Computed values

DFT-r2SCAN gives Hf$_{14}$Ge$_{3}$N$_{12}$ (space group #187) a cell volume per atom of 12.9 Å³/atom.
DFT-r2SCAN predicts that Ru$_{2}$Ta (space group #164) has a cell volume per atom of 15.1 Å³/atom.
DFT-r2SCAN gives BiSb$_{2}$AsO$_{6}$ (space group #2) a cell volume per atom of 17.2 Å³/atom.
r2SCAN+rVV10 gives KRu4Ga2Al3 (space group P4/nmm) a cell volume per atom of 19.0 Å³/atom.
DFT-HSE06 gives ordered Ga$_{0.75}$Al$_{1.25}$O$_{3}$ (space group #15) a cell volume per atom of 9.6 Å³/atom.
r2SCAN+rVV10 gives KGe$_{4}$Nb$_{16}$Te$_{16}$ (space group #83) a cell volume per atom of 28.9 Å³/atom.
DFT-PBEsol predicts that Sn$_{6}$Pd$_{6}$Zr$_{5}$Sb$_{3}$ (space group #17) has a cell volume per atom of 21.8 Å³/atom.
r2SCAN+rVV10 predicts that Se$_{2}$S$_{7}$ (space group #144) has a cell volume per atom of 27.5 Å³/atom.
DFT-r2SCAN predicts that Ti$_{4}$Zn$_{3}$CaO$_{12}$ (space group #204) has a cell volume per atom of 10.3 Å³/atom.
DFT-PBEsol predicts that Nb$_{16}$Ca$_{6}$TlRbO$_{32}$ (space group #1) has a cell volume per atom of 13.0 Å³/atom.
DFT-r2SCAN gives AlBeCo$_{2}$ (space group #225) a cell volume per atom of 10.0 Å³/atom.
DFT-r2SCAN gives Fe$_{2}$Mn$_{2}$BSbAs (space group #83) a cell volume per atom of 13.5 Å³/atom.
DFT-PBEsol gives Pt$_{4}$Co (space group #139) a cell volume per atom of 14.2 Å³/atom.
DFT-r2SCAN predicts that AlHf$_{3}$C$_{2}$ (space group #164) has a cell volume per atom of 14.8 Å³/atom.
DFT-r2SCAN gives Ge$_{10}$O$_{17}$ (space group #1) a cell volume per atom of 11.1 Å³/atom.
r2SCAN+rVV10 predicts that Sr$_{4}$As$_{2}$O (space group #139) has a cell volume per atom of 27.1 Å³/atom.
r2SCAN+rVV10 predicts that VPbBO$_{5}$ (space group #152) has a cell volume per atom of 12.9 Å³/atom.
DFT-r2SCAN predicts that Pd$_{5}$NiTi$_{2}$ (space group #63) has a cell volume per atom of 14.2 Å³/atom.
DFT-r2SCAN predicts that Zn$_{2}$SiO$_{4}$ (space group #148) has a cell volume per atom of 12.4 Å³/atom. In experiments on it, the volume is 12.52 Å³/atom (diffraction).
DFT-r2SCAN gives Zr$_{31}$CrO$_{15}$N$_{33}$ (space group #1) a cell volume per atom of 13.0 Å³/atom.
r2SCAN+rVV10 predicts that As$_{6}$S$_{5}$ (space group #1) (spin-unpolarized) has a cell volume per atom of 25.7 Å³/atom.
DFT-r2SCAN gives Al$_{6}$ZnSiP$_{8}$ (space group #156) a cell volume per atom of 20.2 Å³/atom.
r2SCAN+rVV10 predicts that CdCu$_{2}$SiS$_{4}$ (space group #62) has a cell volume per atom of 19.1 Å³/atom. In the lab, CdCu2SiS4 (Pmn21) shows a volume of 19.24 Å³/atom (diffraction).
DFT-r2SCAN predicts that Ba3SnS5 (space group Pnma) has a cell volume per atom of 29.6 Å³/atom.
DFT-r2SCAN predicts that RhTaGe (space group #62) has a cell volume per atom of 15.2 Å³/atom.
HSEsol gives SnBe$_{7}$Cu$_{16}$GeSi$_{7}$Te$_{32}$ (space group #111) a cell volume per atom of 25.3 Å³/atom.
DFT-r2SCAN predicts that Ni5Pt3 (space group P4/mmm) has a cell volume per atom of 12.5 Å³/atom.
DFT-r2SCAN gives Rh4Pd2Be5 (space group I4mm) a cell volume per atom of 11.1 Å³/atom.
DFT-r2SCAN predicts that SiC$_{3}$ (space group #122) has a cell volume per atom of 7.9 Å³/atom.
DFT-HSE06 gives W$_{6}$ThLa$_{3}$O$_{24}$ (space group #1) a cell volume per atom of 15.1 Å³/atom.
DFT-HSE06 predicts that Sr14Ti15SnO45 (space group P4) (no spin) has a cell volume per atom of 11.9 Å³/atom.
r2SCAN+rVV10 predicts that Zn$_{2}$LaKSb$_{2}$O (space group #129) has a cell volume per atom of 23.7 Å³/atom.